Simulation summary

## Sr$_{5}$CdO$_{6}$ in #47, point defect Pb$_{\mathrm{Sr}}$ (site 3 of 3), site fraction 1/10
HSE results
computed width of the largest electronic gap close to E$_{F}$: 2.722 eV
computed energy of the lowest unoccupied state relative to the highest occupied state: 2.722 eV

## KNaLi$_{6}$Pb$_{2}$O$_{8}$ in #1
PBEsol+D3 results
computed width of the largest electronic gap close to E$_{F}$: 1.788 eV
computed energy of the lowest unoccupied state relative to the highest occupied state: 1.596 eV

## Rb2GeS3 in C2/m
PBEsol0 results
computed width of the largest electronic gap close to E$_{F}$: 4.011 eV
computed energy of the lowest unoccupied state relative to the highest occupied state: 4.011 eV

## rocksalt AgCl
mBJ results
computed width of the largest electronic gap close to E$_{F}$: 2.720 eV
computed energy of the lowest unoccupied state relative to the highest occupied state: 2.720 eV
observed: band gap = 3.2 eV (indirect)

## ordered AlP$_{0.5}$As$_{0.5}$ in #160
mBJ results
computed width of the largest electronic gap close to E$_{F}$: 2.119 eV
computed energy of the lowest unoccupied state relative to the highest occupied state: 2.119 eV

## rutile GeO2 in P42/mnm, neutral O interstitial, 24-atom cell
r²SCAN results
computed width of the largest electronic gap close to E$_{F}$: 1.958 eV
computed energy of the lowest unoccupied state relative to the highest occupied state: 1.958 eV
observed: undoped GeO2 (rutile, P42/mnm): band gap = 4.68 eV

## orthorhombic La$_{2}$Ti$_{2}$O$_{7}$ in #36, point defect N$_{\mathrm{O}}$ (site 2 of 7), 7.14% N-doped
r2SCAN0 results
remark: doubtful
computed width of the largest electronic gap close to E$_{F}$: 3.067 eV
observed: undoped La2Ti2O7 (monoclinic perovskite, P21): band gap = 3.8 eV

## PbAl$_{2}$SnO$_{6}$ in #146, neutral point defect V$_{\mathrm{Sn}}$, 40-atom simulation cell
HSE06@PBE results
computed width of the largest electronic gap close to E$_{F}$: 1.035 eV
computed energy of the lowest unoccupied state relative to the highest occupied state: 0.860 eV

## YAlO$_{3}$ in #167, point defect Cd$_{\mathrm{Al}}$, 25% Cd-doped
B3LYP results
computed width of the largest electronic gap close to E$_{F}$: 5.475 eV
computed energy of the lowest unoccupied state relative to the highest occupied state: 0.000 eV
total magnetization of the cell: 1 μ_B
highest spin magnetic moment among all atomic sites: 0.139 μ_B

## defect chalcopyrite MnGa$_{2}$S$_{4}$, neutral point defect V$_{\mathrm{Ga}}$ (site 1 of 2), 35-atom simulation cell
GGA-PBEsol results
computed width of the largest electronic gap close to E$_{F}$: 0.448 eV
computed energy of the lowest unoccupied state relative to the highest occupied state: 0.000 eV
observed: undoped MnGa2S4 (I-4): band gap = 3.75 eV (single crystal, along c, spectroscopic ellipsometry)

## NaCrS$_{2}$ in #166, (0001) biaxial strain, ε$_{∥}$ = -3%
HSEsol results
computed width of the largest electronic gap close to E$_{F}$: 2.245 eV
computed energy of the lowest unoccupied state relative to the highest occupied state: 2.245 eV
highest spin magnetic moment among all atomic sites: 3.057 μ_B
observed: unstrained NaCrS2 (O3-type layered, rhombohedral, R-3m): ordered moment = 3 μB (for Cr, quoted experimental value)

## monoclinic NaOH in #11, neutral point defect V$_{\mathrm{O}}$, 24-atom simulation cell
GGA-PBEsol results
computed width of the largest electronic gap close to E$_{F}$: 3.427 eV
computed energy of the lowest unoccupied state relative to the highest occupied state: 3.427 eV